formula  symmetry  system  functional  remark  net moment [μB/atom]  observed
NiO (nickel(II) oxide)  -  2D slab  DFT (PBEsol)  -  0.51  -
tetragonal Sr2MnCoO6  P4/mmm  ε_biax = -2.4% in the (100) plane  DFT-LDA  -  0.44  -
rhombohedral Fe3Co3Si2  R3m  -  DFT (PBEsol)  -  1.31  Fe1.5Co1.5Si (alloy, Fm-3m): saturation moment per atom = 1.405 μB (1.8 K, SQUID magnetometry)
spinel CuCr4FeS8  -  -  BLYP  -  0.50  Fe0.5Cu0.5Cr2S4 (alloy, F-43m): saturation moment per atom = 0.4571 μB (4 K, SQUID magnetometry)
orthorhombic TaRuAgCo  Pmmm  -  LDA (VWN)  -  0.17  -
tetragonal Mn3Al  I4/mmm  -  DFT (PBE)  -  0.35  -
rhombohedral HfVO4  R-3m  -  TPSS  -  0.17  -
CrWN2  R-3m  -  DFT (PBEsol)  not the ground state  0.68  -